DFT results

L12 TiPt3, at 4 GPa by MEAM (force field) -> volume per atom 15.1 Å3/atom [measured: TiPt3 (Pm-3m) at ambient pressure: volume 14.80 Å³/atom (diffraction)]
CaBiAlO4 in C2/m by PBEsol -> me* 0.56 m₀
PoTeSe4 in P2/m by PET-MAD-S 1.6+D3(BJ) (machine-learned potential) (remark: without LO-TO splitting) -> highest optical phonon frequency at Γ 223 cm⁻¹
SrH4O2BrCl in Cm by HSEsol (remark: doubtful: the cell and its end members may not have kept one structure) -> formation energy referenced to the C2/m phases of SrH4O2Br2 and SrH4O2Cl2 1.073 meV per atom
Zr2NiAg in Fm-3m by r2SCAN -> heat of formation -0.06 eV/atom
LaMn2Ge2N in Cmmm, -1% isotropic strain within the (001) plane by HSE06 -> volume per atom 16.7 Å3/atom
TlBr2I in C2/m by r²SCAN+rVV10 -> lowest zone-center optical phonon frequency (negative if imaginary) 22.34 cm⁻¹
ordered BeS0.5Se0.5 in I-42d, at 8 GPa by r2SCAN -> lowest zone-center optical phonon frequency (negative if imaginary) 167.3 cm⁻¹, relative permittivity εr (electronic contribution, averaged over directions) 5.418, static refractive index n(0) averaged over directions 2.328, birefringence (ne − no) 0.000
fluorite-type nickel disilicide, +3% axial strain in the [110] direction by optB88-vdW -> lowest zone-center optical phonon frequency (negative if imaginary) 264.4 cm⁻¹
Nb4C2SnS in P-6m2 by PET-OMat-S (machine-learned potential) (remark: without LO-TO splitting) -> highest optical phonon frequency at Γ 623 cm⁻¹
indium vanadate (InVO4) in F-43m by LAK -> calculated band gap 4.06 eV
CuSc2ZrO in P4/mmm by r2SCAN -> electronic density of states near the Fermi level (within about 0.2 eV) 0.477 states/eV per atom, orientationally averaged unscreened plasma frequency 3.270 eV, bare in-plane plasma frequency ωp,ab 2.646 eV, intraband plasma frequency ωp (E ∥ c) 4.252 eV, direction-averaged ρλ 18.34 10⁻¹⁶ Ω m², resistivity–mean free path product in the basal plane 26.04 10⁻¹⁶ Ω m²
ordered Ga0.4Al0.2In0.4Sb in R3m by MACE-MPA-0 (machine-learned potential) (remark: without LO-TO splitting) -> highest optical phonon frequency at Γ 283 cm⁻¹
Y3RuAl3Sn2 in P-62m by HISS -> calculated band gap 0.00 eV
ordered Ga0.5Al0.5As0.75Sb0.25 in Cmm2 by PET-OMAD-S (machine-learned potential) -> volume per atom 24.3 Å3/atom
La2Au4ZnGaIn2 in C222 by PBEsol -> electronic density of states near the Fermi level (within about 0.2 eV) 0.566 states/eV per atom
MgCuO2 in Cmme, -3% uniaxial strain along [010] by mBEEF -> electronic density of states near the Fermi level (within about 0.2 eV) 0.246 states/eV per atom
LaYCu2S4 in P-3m1, +0.75% biaxial strain in the (11-20) plane by r2SCAN (remark: without LO-TO splitting) -> highest optical phonon frequency at Γ 425 cm⁻¹
NaAgPtF6 in P312 by LDA (remark: doubtful) -> me* 2.66 m₀
Ti2Ru3Al in P4/mmm by r2SCAN -> heat of formation -0.85 eV/atom
CdPtSn2O6 in Cmmm, +0.75% axial strain in the [001] direction by HSE06 -> strain energy Es 0.539 meV per atom, stress along the uniaxial loading direction (positive for tension) 1.883 GPa
TaAu in Cmcm by PBEsol -> electronic density of states near the Fermi level (within about 0.2 eV) 0.712 states/eV per atom, average Fermi velocity 4.515 10⁵ m/s, Voigt–Reuss–Hill shear modulus 58.95 GPa, Young's modulus E in the Hill approximation 161.9 GPa, Poisson's ratio (Voigt–Reuss–Hill average) 0.373, polycrystalline P-wave velocity 3.982 km/s
ZrFeRhGa in F-43m, +1.5% biaxial strain in (001), no Poisson relaxation by r2SCAN -> average nearest-neighbor distance 2.691 angstrom, shortest bond length from Zr to its first coordination sphere 2.691 angstrom, maximum first-shell bond length around zirconium 2.691 angstrom
Mo2Ag2Cu in I4mm, +2.4% axial strain in the [001] direction by HISS -> volume per atom 15.2 Å3/atom